| Crystal | Symmetry | Case | Functional | Result | measured |
|---|---|---|---|---|---|
| LiGaO2 | P4/mmm | -1.6% uniaxial strain parallel to [001] | LDA | a-axis length 2.922 angstrom; lattice constant c 3.709 angstrom; theoretical density 5.697 g/cm³; mean nearest-neighbour distance 1.855 angstrom; minimum first-shell distance around Li 1.855 angstrom; maximum distance from Li to its first-shell neighbors 2.066 angstrom | unstrained LiGaO2 (orthorhombic, Pna21): density 4.17 g/cm³ (single crystal) |
| orthorhombic CrB | - | (001) biaxial strain, ε = +1.6% | PBEsol | a-axis length 2.939 angstrom; unit-cell parameter b 7.898 angstrom; lattice constant c 2.868 angstrom; theoretical density 6.266 g/cm³; mean nearest-neighbour distance 1.957 angstrom; minimum first-shell distance around Cr 2.147 angstrom | CrB (Cmcm): a = 2.972, b = 7.865, c = 2.93 Å (powder, X-ray diffraction, on the paper's own axes); unstrained CrB (orthorhombic, Cmcm): density 6.17 g/cm³ |
| WMoN2 | P-3m1 | - | PBEsol | a-axis length 2.832 angstrom; lattice constant c 5.696 angstrom; theoretical density 12.92 g/cm³; mean nearest-neighbour distance 2.166 angstrom; minimum first-shell distance around N 2.164 angstrom; maximum distance from N to its first-shell neighbors 2.172 angstrom | - |
| K2AgSb | Cmcm | - | PBE | a-axis length 10.58 angstrom; unit-cell parameter b 8.336 angstrom; lattice constant c 6.360 angstrom; theoretical density 3.644 g/cm³; mean nearest-neighbour distance 3.158 angstrom | - |
| NbW2Mo2 | Cm | (001) biaxial strain, ε = +1.2% | r²SCAN | a-axis length 13.28 angstrom; unit-cell parameter b 4.562 angstrom; lattice constant c 2.730 angstrom; theoretical density 13.23 g/cm³; mean nearest-neighbour distance 2.730 angstrom; minimum first-shell distance around Nb 2.730 angstrom | - |
| Fe2AsBr | P3m1 | pressurized to 4 GPa | rVV10 | a-axis length 3.547 angstrom; lattice constant c 6.868 angstrom; theoretical density 5.914 g/cm³; mean nearest-neighbour distance 2.423 angstrom; ⟨d_NN⟩ (Fe site, 7-fold coordination) 2.454 angstrom | - |
| NaNiO2 | Cmcm | spin-unpolarized | PBEsol | a-axis length 2.820 angstrom; lattice constant c 10.37 angstrom; theoretical density 4.776 g/cm³; mean nearest-neighbour distance 1.999 angstrom | NaNiO2 (monoclinic low-temperature form, C2/m): density 4.72 g/cm³ |
| Ta3VO10 | Pm | pressurized to 5 GPa | PBEsol | a-axis length 3.849 angstrom; unit-cell parameter b 3.758 angstrom; lattice constant c 12.62 angstrom; theoretical density 6.857 g/cm³; mean nearest-neighbour distance 1.852 angstrom; minimum first-shell distance around V 1.607 angstrom | - |
| L10 TiGa | - | (001) biaxial strain, ε = +0.8% | PBEsol | a-axis length 2.798 angstrom; lattice constant c 3.887 angstrom; theoretical density 6.416 g/cm³; mean nearest-neighbour distance 2.773 angstrom; minimum first-shell distance around Ga 2.773 angstrom; maximum distance from Ga to its first-shell neighbors 2.798 angstrom | - |
| Ba3ZrTi2O9 | P4mm | (001) biaxial strain, ε = -1% | PBEsol | a-axis length 4.011 angstrom; lattice constant c 12.30 angstrom; theoretical density 6.235 g/cm³; mean nearest-neighbour distance 2.125 angstrom; minimum first-shell distance around O 1.836 angstrom; maximum distance from O to its first-shell neighbors 2.148 angstrom | - |
| HfCl4 | P2/c | -1% uniaxial strain parallel to [001] | PBE+D3(BJ) | a-axis length 6.273 angstrom; unit-cell parameter b 7.376 angstrom; lattice constant c 6.114 angstrom; theoretical density 3.960 g/cm³; mean nearest-neighbour distance 2.382 angstrom; minimum first-shell distance around Cl 2.317 angstrom | HfCl4 (P2/c): a = 6.327, b = 7.377, c = 6.2 Å (diffraction, on the paper's own axes); unstrained HfCl4 (P2/c): density 3.9 g/cm³ |
| Zn2SSe | P3m1 | at 1.5 GPa | PBEsol | a-axis length 3.854 angstrom; lattice constant c 6.340 angstrom; theoretical density 4.923 g/cm³; mean nearest-neighbour distance 2.336 angstrom; minimum first-shell distance around Zn 2.305 angstrom; maximum distance from Zn to its first-shell neighbors 2.429 angstrom | - |